Calculated properties

Zr<sub>2</sub>TiO<sub>3</sub> in #174 | r²SCAN+U | maximum on-site magnetic moment 0.71 μB | μ_0M_s 0.00 T | magnetic energy difference ΔE = E<sub>other</sub> − E<sub>FM</sub> (lowest-energy other order) -53.8 meV per magnetic atom
Zr<sub>2</sub>V<sub>3</sub>Ni in #166 | r²SCAN (remark: the magnetic order is undecided) | maximum on-site magnetic moment 0.67 μB | μ_0M_s 0.00 T | magnitude of the spin polarization at the Fermi level 0.00 % | magnetic energy difference ΔE = E<sub>other</sub> − E<sub>FM</sub> (lowest-energy other order) -3 meV per magnetic atom
AgZn2BO4 in I-42m | r²SCAN | κ<sub>ph</sub>,a (300 K, r2SCAN BTE) 7.15 W/mK | lattice contribution to the thermal conductivity along b at 300 K (Boltzmann transport, r2SCAN meta-GGA) 7.15 W/mK | lattice thermal conductivity κ<sub>L</sub> in the c direction at 300 K from the phonon BTE with the r2SCAN functional 5.26 W/mK | thermal-conductivity-weighted median phonon mean free path at 300 K from r2SCAN BTE calculations 38.2 nm | isotope-pure κ<sub>ph</sub> at T = 300 K, averaged over directions (BTE, r2SCAN) 6.69 W/mK | r2SCAN BTE 4ph share of heat-carrying phonon scattering at T = 300 K 14.7 %
BeTe in P63/mmc | HSE06+D3 | net magnetization 0.0 μB/atom
zinc-blende magnesium selenide, temperature: 300, grain: 20 | Boltzmann equation in PET-MAD, on a structure that the potential relaxed and DFT didn't | direction-averaged lattice thermal conductivity at 300 K from the phonon BTE with a machine-learning interatomic potential 24.75 W/mK | κ<sub>ph</sub> at 300 K along the most thermally conductive direction, from the BTE using a machine learning potential (MLP) 24.75 W/mK | Boltzmann-transport lattice thermal conductivity κ<sub>l</sub> along the poorest-conducting direction at 300 K from a machine-learned force field 24.75 W/mK | ratio of maximum to minimum directional lattice thermal conductivity at 300 K from the Boltzmann transport equation with a machine learning interatomic potential 1.00 | directionally averaged lattice thermal conductivity κ<sub>L</sub> of the isotopically pure crystal at 300 K from the phonon BTE with an ML potential 27.62 W/mK | mean ratio of phonon linewidth to phonon frequency at 300 K from the Boltzmann equation with MLIP force constants 0.67 %
Li<sub>2</sub>HgTe<sub>2</sub> in #43 | r²SCAN+rVV10 | mass per unit volume 5.71 g/cm^3 | decomposition energy (negative if stable) 66 meV/atom | cohesive energy per atom 2.50 eV per atom
MgHfWO<sub>6</sub> in #146 | r²SCAN | bulk modulus K 138 GPa
Ti3O5 in C2/m | r²SCAN+U | shear elastic modulus 85 GPa | Young's modulus 218 GPa
Nb2AsSe2 in P63/mmc | r²SCAN | V/N 20 Å^3/atom
HgAuGaTe2I2 in P21 | r²SCAN+rVV10 | net magnetization 0.0 μB/atom
TlYNi<sub>2</sub>O<sub>7</sub> in #74, temperature: 300 | r²SCAN+U | κ<sub>L</sub> along c at 300 K (r2SCAN+U, phonon BTE) 3.78 W/mK
Mg<sub>13</sub>HgSi<sub>7</sub> in #146, temperature: 300, bands: hse06, carriers: holes, doping: 19 | AMSET without the carriers' screening of phonons (r²SCAN's bands fitted to HSE06's, with spin-orbit coupling) | thermoelectric power from AMSET for 10¹⁹ holes/cm³ at 300 K 325 μV/K | p-type PF_max (AMSET, 300 K) 39.4 μW/(cm K²) | p-type PF_max (AMSET, best axis, 300 K) 39.6 μW/(cm K²) | ratio of the maximum p-type power factor along the best axis to the worst-axis power factor at the same carrier concentration (AMSET, 300 K) 1.0 | figure of merit zT at 300 K and optimal hole doping, using an assumed value of κ<sub>l</sub> 0.71
Sn<sub>2</sub>TeSe in #14 | r²SCAN+rVV10 | formation energy -0.4 eV per atom
Mg<sub>3</sub>B<sub>4</sub>O in #156 | r²SCAN | relative spread of the superconducting gap Δ<sub>k</sub> across the Fermi surface in r2SCAN 178 % | r2SCAN superconducting coherence length in the clean limit 20 nm | λ<sub>L</sub> (clean limit, r2SCAN) 58 nm | λ⟨ω²⟩ (r2SCAN) 3172 meV² | Allen-Dynes logarithmic average frequency ω<sub>ln</sub> calculated with the r2SCAN functional 56.8 meV
CuAu<sub>2</sub>O<sub>4</sub> in #88 | HSE06 | calculated smallest direct gap 2.68 eV | mass per unit volume 7.94 g/cm^3 | decomposition energy (negative if stable) 74 meV/atom
Au<sub>4</sub>Cd<sub>3</sub>Zn in #123 | r²SCAN | current spin polarisation (positive for majority spin) 0.00 % | smallest unscreened plasma frequency for any polarisation direction 7.72 eV | max. eigenvalue of the ω<sub>p</sub> tensor 8.65 eV | ρλ product 10.3 10⁻¹⁶ Ω m² | resistivity–mean free path product along the most favorable axis 9.5 10⁻¹⁶ Ω m² | ρ<sub>0λ</sub> along the worst transport axis 12.0 10⁻¹⁶ Ω m²
Ca<sub>2</sub>In<sub>4</sub>As<sub>3</sub>P in #156 | r²SCAN+rVV10 | bulk modulus K 57 GPa
FeO in I-4m2, temperature: 300 | r²SCAN+U (remark: without scattering by spins) | lattice thermal conductivity along the most conductive direction at 300 K (BTE, r2SCAN+U) 8.22 W/mK | average κ<sub>L</sub> at 300 K without isotope scattering (r2SCAN+U, phonon BTE) 8.06 W/mK | a-axis lattice thermal conductivity κ<sub>lat</sub> at 300 K (r2SCAN+U, phonon BTE) 8.22 W/mK | lattice thermal conductivity along the b axis at 300 K (BTE, r2SCAN+U) 8.22 W/mK | κ<sub>L</sub> along c at 300 K (r2SCAN+U, phonon BTE) 7.66 W/mK [experiment: FeO (Fm-3m): thermal conductivity = 2.3 W/(m K) (polycrystal, 298 K, laser flash); FeO (wustite, Fm-3m): thermal conductivity = 10 W/(m K) (296 K)]
orthorhombic barium titanate | r²SCANh | net magnetization 0.0 μB/atom
Al3SiS6 in P-6 | r²SCAN | reflectivity at 58.4 nm (TDDFT) 6.6 % | reflectivity at 30.4 nm (TDDFT) 0.18 % | TD-DFT optical penetration depth δ<sub>p</sub> at λ = 58.4 nm 24.9 nm | TD-DFT optical penetration depth δ<sub>p</sub> at λ = 30.4 nm 405.0 nm
CuSbS2 in C2/c | r²SCAN+rVV10 | bulk modulus K 41 GPa [experiment: CuSbS2 (Pnma): bulk modulus = 49 GPa (single crystal, synchrotron single-crystal XRD in neon)]
ScCr(BO<sub>3</sub>)<sub>2</sub> in #148 | Boltzmann equation in the hybrid HSE06 (remark: without scattering by spins) | lattice thermal conductivity anisotropy ratio κ<sub>max</sub>/κ<sub>min</sub> at 300 K (BTE, HSE06) 1.27 | lattice thermal conductivity along the least conductive direction at 300 K (BTE, HSE06) 21.23 W/mK | Tr(κ<sub>ph</sub>)/3 at 300 K at the HSE06 level 25.0 W/mK
ScAl<sub>3</sub>N<sub>4</sub> in #31 | PBEsol | V/N 11 Å^3/atom
Li2ZnSnTe4 in I-4 | r²SCAN+rVV10 | net magnetization 0.0 μB/atom
LiGe<sub>2</sub>As<sub>2</sub> in #166 | rev-vdW-DF2 | V/N 20 Å^3/atom
TiTa<sub>4</sub>N<sub>6</sub> in #182, (11-23) surface | r²SCAN | surface energy σ 2.5 J m-2
Cs3Li2ScCl2F6 in P-3m1 | r²SCAN | net magnetization 0.0 μB/atom
SrAlSn in #186 | LDA | bulk modulus K 45 GPa
cristobalite-type boron phosphate in #82 | HSE06 | formation energy -2.4 eV per atom
Ni<sub>2</sub>Pd<sub>3</sub> in #2, element: Ni | r²SCAN, with a core hole | average Ni 2p3/2 core-electron binding energy (CEBE) in the core-hole approach 851.55 eV | site-to-site spread in Ni 2p3/2 binding energy (max − min) 0.04 eV
W(TeO<sub>3</sub>)<sub>3</sub> in #173, (10-12) surface | r²SCAN+rVV10 | surface energy σ 0.7 J m-2
NbCo in #221 | r²SCAN | net magnetization 0.9 μB/atom